Computed values

formula; space group; case; theory; remark; result; lab value
smithsonite (CO3Zn); R-3c; at 6 GPa; r2SCAN; -; "softest optical mode frequency at q = 0 (negative if unstable) 156.1 cm-1; direction-averaged lattice contribution to the thermal conductivity at 300 K 8.315 W/m·K; 300 K lattice thermal conductivity (LTC) transverse to the c axis 8.063 W/m·K; lattice thermal conductivity κL along c at 300 K 8.818 W/m·K; average κL at 300 K (isotopically pure) 8.487 W/m·K"; "CO3Zn (R-3c): thermal conductivity = 3.47 W/(m K) (polycrystal, 308 K, Birch-type apparatus on machined disks), thermal conductivity = 3.31 W/(m K) (polycrystal, 99% dense, 308 K, measured on a machined disk); CO3Zn (smithsonite, R-3c) at ambient pressure: thermal conductivity = 2.56 W/(m K) (298 K)"
V3Mo3Pd2; R32; -; HSE06; -; softest optical mode frequency at q = 0 (negative if unstable) 104.9 cm-1; -
Ti2MoGa2; C2/m; -; HSE06; doubtful: it relaxed to a cell whose proportions differ from the given one's by over 8%; Debye temperature derived from elastic moduli 418.8 K; -
L12 Al3Ti; -; -; GW (G0W0 from PBE); -; computed band-gap energy 0.00 eV; Al3Ti (phase not stated): band gap = 0 eV (metallic, no gap)
rhombohedral O3SiZn; R3c; -; HSE06; -; computed band-gap energy 5.82 eV; -
orthorhombic ZrNbSi (zirconium niobium silicide); Ima2; -; GAM; -; "density of electronic states g(E) within roughly 0.2 eV on either side of the Fermi level 0.582 states/eV per atom; direction-averaged Drude plasma frequency 3.763 eV; product of resistivity and electron mean free path, averaged over directions 14.71 10⁻¹⁶ Ω m²"; -
cubic Rb2NaZnF6 (rubidium sodium zinc fluoride); Fm-3m; -; HSE06; -; heat of formation -2.39 eV/atom; -
tetragonal BiOSe; I4/mmm; -; SCAN; doubtful: it includes the strain energy of another functional's geometry; heat of formation -0.74 eV/atom; -
orthorhombic Ti-Co-Al compound Ti2Co3Al; Cmmm; -; PBEsol; -; "density of electronic states g(E) within roughly 0.2 eV on either side of the Fermi level 0.693 states/eV per atom; spin polarization P close to the Fermi level 27.57 %; isotropic shear modulus μ (Hill approximation) 87.21 GPa; modulus of elasticity (Hill average) 225.9 GPa; maximum local spin moment 0.689 μ_B; Poisson's ratio (Hill) 0.295"; -
monoclinic Bi2O7Te2; C2/m; -; BEEF-vdW; -; directionally averaged hole effective mass (harmonic mean) 1.607 mₑ; -
Zr2Zn2Sn; Cmmm; -; r2SCAN+rVV10+SOC; -; density of electronic states g(E) within roughly 0.2 eV on either side of the Fermi level 0.446 states/eV per atom; -
tetragonal AlInNi2Pt2Ti2; P-4m2; +1% [001] uniaxial strain; r2SCAN+rVV10; -; average volume per atom 14.5 Å^3/atom; -